{"compound": "CsCo2P2", "space_group": "I4/mmm", "method": "HSE", "remark": "without LO-TO splitting", "ω_max(Γ) [cm⁻¹]": 416}
{"compound": "cinnabar-type HgSe", "system": "+1.5% biaxial strain in the (11-20) plane", "method": "HSE06+D3(BJ)", "remark": "without LO-TO splitting", "ω_max(Γ) [cm⁻¹]": 226, "measured": "unstrained HgSe (F-43m): highest zone-centre phonon 132 cm⁻¹ (far-infrared reflectivity)"}
{"compound": "Ni2GaZn", "space_group": "P6_3/mmc", "method": "MACE-MPA-0 (machine-learned potential)", "remark": "without LO-TO splitting", "ω_max(Γ) [cm⁻¹]": 242}
{"compound": "CrB-type NiB", "system": "+4.5% shear strain between [010] and [100]", "method": "HSE03", "remark": "without LO-TO splitting", "ω_max(Γ) [cm⁻¹]": 796}